Calculated properties

At the DFT-r2SCAN level, TaSiC2 (P63mc) (remark: doubtful: it includes the strain energy of another functional's geometry) shows an E_f of 0.00 eV atom⁻¹.
Measurements on unstrained NiSi2 (C1 (CaF2 type), Fm-3m) find a density of 4.84 g/cm³. At the DFT-PBEsol level, NiSi2 (Fm-3m) (biaxially strained by +2% in the (110) plane) shows a D_calc of 4.769 g/cc, an average nearest-neighbor distance ⟨dNN⟩ of 2.338 Å, a minimum first-shell distance around Ni of 2.338 Å, a largest Ni–ligand distance in the first coordination shell of 2.365 Å and a relative change in the (110) interplanar spacing of -1.764 %.
At the DFT-PBEsol level, CrTiN2 (P4/mmm) shows a volume per atom of 8.9 Å³/atom.
According to GFN1-xTB (tight binding), ordered WSe1.75Te0.25 (Cm) (ε_[010] = -0.8%, uniaxial) has a volume per atom of 18.8 Å³/atom.
At the TPSS level, a two-dimensional crystal of Bi2Sb2SeS3Te2 (remark: doubtful) shows a CBM depth below vacuum of 4.77 eV.
At the DFT-PBEsol level, YScGaN3 (Cmmm) shows a CBM effective mass of 0.23 m_e.
According to DFT-PBEsol, CuPt-ordered GaP0.5As0.5 (R3m) has an E_f of -0.34 eV atom⁻¹.
At the rVV10 level, SiSI2 (C2/m) (ε_[010] = +1.5%, uniaxial) shows a DOS near EF (about ±0.2 eV) of 0.473 states/eV per atom, an energy difference ΔE with respect to the unstrained lattice of 1.300 meV per atom and a uniaxial stress (tension positive) of 0.756 GPa.
At the Stillinger-Weber (force field) level, ordered Zn0.5Hg0.5Te (R3m) (biaxially strained by +2% in the (0001) plane) (remark: without LO-TO splitting) shows a maximum zone-center phonon frequency (no LO-TO splitting) of 261 cm⁻¹.
Experimentally, Si (Fd-3m) has a volume of 20.02 Å³/atom (diffraction). According to DFT-r2SCAN, c-Si has a volume per atom of 20.1 Å³/atom.
At the PW91 level, CuAu-type InMg shows a DOS near EF (about ±0.2 eV) of 0.415 states/eV per atom and an average band velocity magnitude at EF of 12.59 10⁵ m/s.
According to r2SCAN+rVV10, SnSrBr4 (P4/nmm) (at 2 GPa) has a (V − V0)/V0 of -7.281 %.
According to r2SCANh, Ga4PN3 (P-43m) has a calculated VBM–CBM gap of 0.62 eV.
At the SevenNet-0+D3(BJ) (machine-learned potential) level, TiSiO4 (I41md) shows an elastic stiffness constant C44 of 144.3 GPa.
At the DFT-PBE level, Zn2RbBO3H2 (R32) shows a CBM effective mass of 0.68 m_e.
At the DFT-r2SCAN level, PbTiCSn (Pmm2) (at 1 GPa) shows a DOS near EF (about ±0.2 eV) of 0.541 states/eV per atom.
At the revPBE level, Sn6CuAu2Ni3 (P-3m1) shows an E_f of -0.06 eV atom⁻¹.
Experiment gives ZnSiN2 (Pna21) a = 5.246, b = 6.28, c = 5.022 Å (powder XRD, on the paper's own axes). According to DFT-PBEsol, wurtzite-derived ZnSiN2 (ε_[001] = -3%, uniaxial) has a length of lattice vector a of 5.275 Å, a cell parameter along the b axis of 6.294 Å, a c lattice constant of 4.882 Å, a D_calc of 4.978 g/cc, an average nearest-neighbor distance ⟨dNN⟩ of 1.811 Å and a minimum first-shell distance around Zn of 2.007 Å.
At the GFN1-xTB (tight binding) level, MoWSSe3 (Cm) ([010], [100] shear strain component = +1.8%) shows an energy difference ΔE with respect to the unstrained lattice of 0.341 meV per atom and a tangential stress of 0.330 GPa.
Measurements on AlSb (F-43m) find an electronic permittivity of 10.24. At the DFT-r2SCAN level, wurtzite AlSb shows a min. optical phonon freq. at Γ (imag. as negative) of 51.36 cm⁻¹ and an average high-frequency dielectric constant of 10.04.
According to DFT-PBE, Mg2PbP2 (P-4m2) has a DOS near EF (about ±0.2 eV) of 0.428 states/eV per atom, an elastic stiffness constant C11 of 84.25 GPa, an elastic stiffness constant C12 of 41.85 GPa, an elastic stiffness constant C13 of 34.08 GPa, an elastic stiffness constant C33 of 115.5 GPa and an elastic stiffness constant C44 of -2.10 GPa.
At the PET-OMat-S (machine-learned potential) level, Co2As (P4/nmm) (remark: without LO-TO splitting) shows a maximum zone-center phonon frequency (no LO-TO splitting) of 319 cm⁻¹.
According to DFT-PBEsol, B2 ScCu (Pm-3m) has a DOS near EF (about ±0.2 eV) of 0.668 states/eV per atom, an average band velocity magnitude at EF of 4.957 10⁵ m/s, a Voigt–Reuss–Hill shear modulus of 44.12 GPa, a Young's modulus (Voigt–Reuss–Hill average) of 115.5 GPa, an elastic stiffness constant C11 of 143.9 GPa and an elastic stiffness constant C12 of 78.70 GPa.
According to DFT-HSE06, CuLi2Sb (F-43m) has a calculated VBM–CBM gap of 1.03 eV.
At the DFT-r2SCAN level, Sr2SnTiO6 (P4/mmm) (remark: doubtful: it includes the strain energy of another functional's geometry) shows an E_f of -2.98 eV atom⁻¹.
According to DFT-PBE, HfGe2SnO8 (P-4m2) has a CBM effective mass of 0.19 m_e.
Experimentally, CoS2 (Pa-3) has a saturation moment per atom of 0.28 μB (bulk, printed per Co atom). According to DFT-PBEsol, CoS2 (Pa-3) (remark: doubtful) has a magnetization M of 0.28 μ_B/atom.
At the DFT-PBEsol level, a two-dimensional crystal of Cr4S3OBr4 shows a max. atomic spin moment ms of 2.776 μ_B.
At the SevenNet-l3i5 (machine-learned potential) level, Zn4GeSiO8 (I-4) shows a volume per atom of 12.2 Å³/atom.
According to DFT-PBEsol, Zr2FePt3 (R-3m) (remark: doubtful) has a length of lattice vector a of 5.216 Å, a c lattice constant of 12.31 Å, a D_calc of 14.14 g/cc and an average nearest-neighbor distance ⟨dNN⟩ of 2.679 Å.
According to DFT-PBE, PbSi5C6 (P3m1) has a length of lattice vector a of 3.194 Å, a c lattice constant of 15.88 Å, a D_calc of 4.967 g/cc and an average nearest-neighbor distance ⟨dNN⟩ of 1.911 Å.
According to LAK, A15 IrV3 has a DOS near EF (about ±0.2 eV) of 0.446 states/eV per atom.